Calculated properties

Compound & Space group & System & Functional & Remark & Result & expt. \\
\hline
YFe2Ge2 (001) & I4/mmm & - & learned potential, on a structure that it relaxed and DFT didn't & - & oxygen adatom adsorption energy Ead predicted by an ML potential on its own relaxed structure -1.46 eV & - \\
KSc2F7 & Cmmm & - & r2SCAN+rVV10 & - & cell volume per atom 13.8 Å3/atom & - \\
SmPtP & P-6m2 & - & r2SCAN & - & cell volume per atom 19.8 Å3/atom & - \\
ordered Mg0.75Zn0.25O & Pm-3m & - & r2SCAN & - & ΔHf -2.62 eV per atom & - \\
LiPt2Ga (110) & Fm-3m & - & PBE & - & work function Φ 4.48 eV & - \\
ThSbTe (001) & P4/nmm & - & r2SCAN+rVV10 & - & work function Φ 3.90 eV & - \\
tetragonal BiOCl & P4/nmm & - & r2SCAN+rVV10 & - & electron effective mass for density of states calculations 0.38 m0; m*e along the lightest axis 0.31 m0; electron effective mass in the heaviest direction 0.58 m0; splitting between the lowest and next conduction bands at the conduction band minimum 0.47 eV; hole density-of-states effective mass 3.97 m0; mh* along the lightest direction 0.79 m0 & - \\
Li2RuGe & F-43m & - & r2SCAN & - & ΔHf -0.26 eV per atom & - \\
ZnBeS2 & P-4m2 & substitutional lithium impurity at the beryllium site & r2SCAN, against HSE06's band edges & - & distance of the deepest charge transition level from the closer band edge 0.32 eV; acceptor transition level of the dopant relative to the valence-band maximum 0.32 eV & - \\
CsCu4Au4 & P4/mmm & - & PBE & - & D_calc 10.32 g/cm3; E_compound − E_competing phases 193 meV per atom; energy of cohesion 2.94 eV per atom; electronic density of states at the Fermi level N(EF) 0.37 per eV per atom & - \\
NiPdF4 & Cmmm & - & a learned potential, on slabs that it relaxed and DFT didn't & - & average surface energy of the equilibrium crystal shape from slabs relaxed with a machine-learned potential rather than DFT 0.76 J m-2; Wulff area fraction of the main facet family from slabs relaxed with a machine-learning potential but not with DFT 37 %; equilibrium morphology flatness from MLFF-optimised slabs without DFT re-optimisation 1.02; elongation of the equilibrium crystal shape from slabs relaxed with a machine-learned potential rather than DFT 1.04; Wulff particle sphericity Ψ (surface slabs relaxed by a machine-learning force field, not DFT) 0.95 & - \\
BF(N1CC1)2 in a process run at 400 °C & - & - & B3LYP-D3(BJ) & - & reaction energy on oxide -0.50 eV & - \\
SiC (polytype 4H, dopant Al, dopant concentration 10^20/cm³, growth temp. 2100 °C, anion share 1) & - & - & HSE06 defect energies in mass action & - & log₁₀ of the hole density in cm⁻³ 18.92; log10 dopant solubility [cm^-3] 20.20; chemical potential excess over saturation -0.172 eV & - \\
SnSe, doped with 10^19.6 cm⁻³ Na, grown at 550 °C with anion share 1 & - & - & our DFT code (r2SCAN) & - & log₁₀ of the hole density in cm⁻³ 20.16; log₁₀ of the concentration of compensating charges in cm⁻³ 14.64; chemical potential excess over saturation -0.235 eV & - \\
Ba2MnTeO6 & Fm-3m & neutral oxygen vacancy defect & r2SCAN+U & - & vacancy-induced Δμ_tot 0.00 μB & - \\
Ag2BiSbO6 & R3 & - & r2SCAN & - & ΔHf -0.89 eV per atom & - \\
GaP, doped with 10^20.1 cm⁻³ Zn, grown at 1000 °C with anion share 0.6 & - & - & VASP (PBEsol with hybrid band edges) & - & log₁₀ of the hole density in cm⁻³ 19.52; log₁₀ of the concentration of compensating charges in cm⁻³ 19.55; chemical potential excess over saturation 0.0458 eV & - \\
tBu2Si(OMe)2 at 280 °C & - & - & our DFT code (PBE-D3) & - & transition-structure energy on the oxide substrate 0.85 eV; reaction energy on oxide -0.34 eV; log₁₀(selectivity for oxide) 3.32; log10 of the exposure required to coat the hole, in Pa·s 11.4; log₁₀(fraction of the slower surface coated) -2.83 & - \\
Cs2Ge2O3 & Pnma & - & HSE06 & - & calculated electronic band gap 3.73 eV & - \\
Li2TiN2 & P-3m1 & - & r2SCAN & - & cell volume per atom 8.7 Å3/atom & - \\
CdCl2 & R-3m & - & r2SCAN+rVV10 & - & calculated direct band gap 4.33 eV & band gap = 6.4 eV (single crystal, near-normal-incidence reflectance) \\
TlCl3 (001) & Cmcm & - & r2SCAN+rVV10 & perhaps lowered by a distortion & surface energy per unit area 0.12 J m-2 & - \\
VRh & Cmmm & - & r2SCAN+rVV10 & - & ΔHf -0.44 eV per atom & - \\
Gd3Ni2 & R-3 & - & r2SCAN & - & ΔHf -0.24 eV per atom & - \\
KMo3Se3 & P63/m & - & PBE & - & ΔHf -0.72 eV per atom & - \\
Ni2Cu5Zn4 & I4/mmm & - & r2SCAN & - & cell volume per atom 11.9 Å3/atom & - \\
PbBiVO5 & C2/m & - & HSE06 & - & calculated electronic band gap 3.37 eV & - \\
Lu4In2Se7 & Amm2 & - & r2SCAN+rVV10 & - & net magnetic moment μ 0.00 μB per atom & - \\
half-Heusler TiRhSb (110) & F-43m & - & r2SCAN+rVV10 & - & surface energy per unit area 1.92 J m-2 & - \\
Pt2B2N (112) & I4/mmm & - & PBE & - & surface energy per unit area 0.91 J m-2 & - \\
Cs2CdBr6 & P21/c & - & r2SCAN+rVV10 & - & net magnetic moment μ 0.00 μB per atom & - \\
SrCa2Pd & Cmcm & hydrogen at an interstitial site & r2SCAN & - & E_bind (single H interstitial) 0.80 eV; effective volume of one added hydrogen atom -1.6 Å³; M_tot(host cell + one H atom) − M_tot(host cell) 0.00 μB & - \\